DFT results

When C15 LuFe2 is calculated with rVV10, the unit-cell parameter a is 7.148 Å. Measurements on LuFe2 (Fd-3m) find a = 7.218 Å (MgCu2 type).
When L21 Pd2ZrAl is calculated with r²SCAN+rVV10, the cell volume per atom is 16.4 Å3/atom.
We ran BEEF-vdW on BeTe (space group F-43m) and found that its elastic constant C33 is 97.2 GPa, its elastic constant C44 is 48.6 GPa and its elastic constant C66 is 48.6 GPa.
When K2WO4 (space group C2/m) is calculated with PBE+U, the cell volume per atom is 19.4 Å3/atom. Experimentally, it has a volume of 18.36 Å³/atom (diffraction).